| compound | symmetry | experiment | theory | remark | result |
|---|---|---|---|---|---|
| mercury manganese oxide (HgMn2O4) | I41/amd | - | r2SCAN+U | - | largest atomic magnetic moment 3.36 μB; saturation magnetic polarisation Js 0.00 T |
| clinopyroxene MnNaGe2O6 | - | ordered moment 1.92 μB (for Mn, 3 K, neutron powder diffraction) | GGA-PBEsol | - | largest atomic magnetic moment 3.10 μB; saturation magnetic polarisation Js 0.00 T; energetic preference for ferromagnetism over the lowest-lying alternative ordering -2 meV per magnetic atom |
| Cd2AuGaO4 | P-3m1 | - | r²SCAN | - | largest atomic magnetic moment 0.10 μB; saturation magnetic polarisation Js 0.02 T; Fermi-level spin polarization magnitude 75 %; energetic preference for ferromagnetism over the lowest-lying alternative ordering 6 meV per magnetic atom |
| cerium cobalt boride (CeCo4B4) | P42/nmc | - | r²SCAN | - | largest atomic magnetic moment 0.83 μB; saturation magnetic polarisation Js 0.00 T; Fermi-level spin polarization magnitude 0.0 %; energetic preference for ferromagnetism over the lowest-lying alternative ordering -13 meV per magnetic atom |
| intermetallic Mn4Pd | I4/mmm | - | r²SCAN | - | largest atomic magnetic moment 3.94 μB; saturation magnetic polarisation Js 0.00 T; Fermi-level spin polarization magnitude 0.0 %; energetic preference for ferromagnetism over the lowest-lying alternative ordering -231 meV per magnetic atom |
| intermetallic Mn3Ni8Cu2Ga3 | P4/mmm | - | r²SCAN | - | largest atomic magnetic moment 3.65 μB; saturation magnetic polarisation Js 0.90 T; Fermi-level spin polarization magnitude 4 %; energetic preference for ferromagnetism over the lowest-lying alternative ordering 48.9 meV per magnetic atom |
| CrOF | P42/m | - | r2SCAN+U | - | largest atomic magnetic moment 2.41 μB; saturation magnetic polarisation Js 1.10 T; energetic preference for ferromagnetism over the lowest-lying alternative ordering 1 meV per magnetic atom |
| iron tetrachloride | P2/m | - | r2SCAN+rVV10 | - | largest atomic magnetic moment 3.25 μB; saturation magnetic polarisation Js 0.00 T; energetic preference for ferromagnetism over the lowest-lying alternative ordering -4 meV per magnetic atom |
| yttrium iron silicide (Y2Fe9Si8) | R-3m | - | r²SCAN | - | largest atomic magnetic moment 2.29 μB; saturation magnetic polarisation Js 0.00 T; Fermi-level spin polarization magnitude 0.0 %; energetic preference for ferromagnetism over the lowest-lying alternative ordering -47.4 meV per magnetic atom |
| sodium calcium titanium oxide (NaCa2TiO4) | Cmmm | - | r²SCAN | - | largest atomic magnetic moment 0.66 μB; saturation magnetic polarisation Js 0.00 T; energetic preference for ferromagnetism over the lowest-lying alternative ordering -41 meV per magnetic atom |
| yttrium chromium germanide (YCr2Ge2) | I4/mmm | - | r²SCAN | - | largest atomic magnetic moment 3.11 μB; saturation magnetic polarisation Js 0.00 T; Fermi-level spin polarization magnitude 0.0 %; energetic preference for ferromagnetism over the lowest-lying alternative ordering -297 meV per magnetic atom |
| intermetallic Tm6InPb | Fm-3m | - | r²SCAN | 4f moments left out | largest atomic magnetic moment 0.40 μB; saturation magnetic polarisation Js 0.20 T; Fermi-level spin polarization magnitude 40 %; energetic preference for ferromagnetism over the lowest-lying alternative ordering 18 meV per magnetic atom |